Simulation summary

According to HSE06, magnesium molybdate (Cmcm, no. 63) has a computed largest Eg near the Fermi energy of 5.633 eV and a computed energy gap between occupied and unoccupied states of 5.633 eV. Experiment gives MgMoO4 (C2/m) a band gap of 4.97 eV (single crystal, optical absorption edge). According to HSE06, a Bi dopant on a Zr site (BiZr) in BZO (Imma, no. 74) (1 in 8) (remark: doubtful) has a computed largest Eg near the Fermi energy of 1.588 eV, a net spin magnetic moment per cell of 0.500 μB and a maximum local spin moment of 0.093 μB. Measurements on undoped BaZrO3 (Pm-3m) find a band gap of 4.93 eV (powder, diffuse reflectance). According to HSE06, Ge substituting for Si (site 5 of 5) in SnSi4 (I-4m2) (1 in 40) has a computed largest Eg near the Fermi energy of 0.616 eV and a computed energy gap between occupied and unoccupied states of 0.616 eV. According to r2SCANh, a neutral vacancy on the Si sublattice (VSi) (site 1 of 4) in PbSi2C3 (P3m1, no. 156) (36-atom cell) (remark: doubtful) has a computed largest Eg near the Fermi energy of 0.368 eV and a computed energy gap between occupied and unoccupied states of 0.368 eV. According to GW (G0W0@r2SCAN), Al substituting for Sc in delafossite ScCuO2 (R-3m) (1 in 7) has a computed largest Eg near the Fermi energy of 3.381 eV and a computed energy gap between occupied and unoccupied states of 3.381 eV. Experiment gives undoped ScCuO2 (3-layer polytype, R-3m) an optical gap of 3.88 eV (powder, UV-vis absorption spectra). At the LDA level, a neutral vacancy on the Pb sublattice (VPb) (next to 6 S) in Pb4S3Se (R-3m, no. 166) (32-atom cell) shows a computed largest Eg near the Fermi energy of 0.300 eV and a computed energy gap between occupied and unoccupied states of 0.000 eV. At the HSE06 level, MgZrIrAl (F-43m, no. 216) shows a computed largest Eg near the Fermi energy of 1.459 eV and a computed energy gap between occupied and unoccupied states of 1.459 eV. At the HSE06 level, an Er dopant on a Ti site (ErTi) (6-fold site) in titania(B) (1 in 12) (remark: doubtful) shows a computed largest Eg near the Fermi energy of 3.288 eV. When TiO2 (TiO2 (B), C2/m) is measured, the band gap is 3.0 eV (n-type). At the HSE06 level, a Lu dopant on a Sn site (LuSn) in stannite copper zinc tin sulfide (1 in 4) shows a computed largest Eg near the Fermi energy of 1.243 eV and a computed energy gap between occupied and unoccupied states of 0.000 eV. At the r2SCAN+rVV10 level, Ge substituting for Si in ilmenite-type ZnSiO3 (R-3) (7.14% Ge) (remark: doubtful: the cell isn't fully relaxed) shows a computed largest Eg near the Fermi energy of 4.621 eV and a computed energy gap between occupied and unoccupied states of 4.621 eV. At the PBE0+SOC level, In5GaAs2Sb4 (P1, no. 1) (remark: doubtful) shows a computed largest Eg near the Fermi energy of 0.821 eV and a computed energy gap between occupied and unoccupied states of 0.821 eV. At the HSE12s level, CdHg3Te4 (P-4m2, no. 115) shows a computed largest Eg near the Fermi energy of 0.340 eV and a computed energy gap between occupied and unoccupied states of 0.340 eV. According to HSE06, Ga7P3As4 (Imm2, no. 44) has a computed largest Eg near the Fermi energy of 1.878 eV and a computed energy gap between occupied and unoccupied states of 1.878 eV. According to HISS, a neutral vacancy on the Sr sublattice (VSr) (site 1 of 2) in Sr4HfCoO8 (Cmmm, no. 65) (28-atom cell) has a computed largest Eg near the Fermi energy of 1.862 eV, a computed energy gap between occupied and unoccupied states of 1.862 eV, a net spin magnetic moment per cell of 4 μB and a maximum local spin moment of 1.169 μB. According to DD-r2SCANH, a S dopant on an O site (SO) (site 1 of 3) in α-lanthanum metaborate (1 in 36) has a computed largest Eg near the Fermi energy of 7.506 eV and a computed energy gap between occupied and unoccupied states of 7.506 eV. At the HSE06 level, a neutral vacancy on the Ga sublattice (VGa) (site 3 of 4) in InGa4AlSb6 (Pm, no. 6) (24-atom cell) shows a computed largest Eg near the Fermi energy of 0.564 eV and a computed energy gap between occupied and unoccupied states of 0.000 eV.